Calculations on Ba2P in R-3m with r²SCAN+rVV10, from the optical spectrum yield a free-carrier plasma frequency ωp of 1.96 eV.
Calculations on YPtGe in Pnma with r²SCAN, for the best-conducting or the mean polarisation yield a first plasmon energy Ep (best-conducting or mean polarisation) of 15.94 eV.
With DFT (r2SCAN), we obtain for ThP2 in I4mm a magnetic moment per atom of 0.00 μ_B/atom.
Calculations on Y2O2S in P63/mmc with hybrid DFT (HSE06) yield a calculated band gap of 3.98 eV. Measurements on Y2O2S (P-3m1) find a band gap of 4.8 eV.
Calculations on Li3FeF6 in R3 with hybrid DFT (HSE06) yield a maximum local magnetic moment of 4.10 Bohr magnetons, a volume magnetization μ0M of 0.00 T and an energy by which FM order is favored over the best competing order of 0.0 meV per magnetic atom.
With DD-r²SCANH with spin-orbit coupling, we obtain for wurtzite-stannite Cu2ZnSiSe4 an excess of the smallest direct bandgap over the fundamental bandgap at the DD-r2SCANH level of 0.00 eV.
With hybrid DFT (HSE06), we obtain for Mg4ScPS4 in P4/nmm a calculated band gap of 0.00 eV.
Calculations on BaNi2Ge in Cmcm with DFT (r2SCAN) yield a density of 6.51 g/cm^3, a signed distance to the hull of all other phases (positive above) of 63 meV atom⁻¹, an energy of cohesion of 4.15 eV/atom and a total density of states (TDOS) at EF of 0.47 per eV per atom.
Calculations on KMn2AuAs2 in I4mm with hybrid DFT (HSE06) yield a calculated smallest valence-to-conduction band separation at the same k-point of 1.28 eV.
With a fit to the RPA's screening (on r²SCAN's bands), we obtain for ordered InI0.5Cl0.5 in R-3m a reciprocal screening length of 1.12 Å⁻¹.
With optB86b-vdW, we obtain for TlC2N3 in Cmcm a magnetic moment per atom of 0.00 μ_B/atom.
Calculations on RbCdScTe3 in Cmcm with r²SCAN, of the electrons alone, at long wavelengths yield a n of 2.635 and a Δn of 0.643.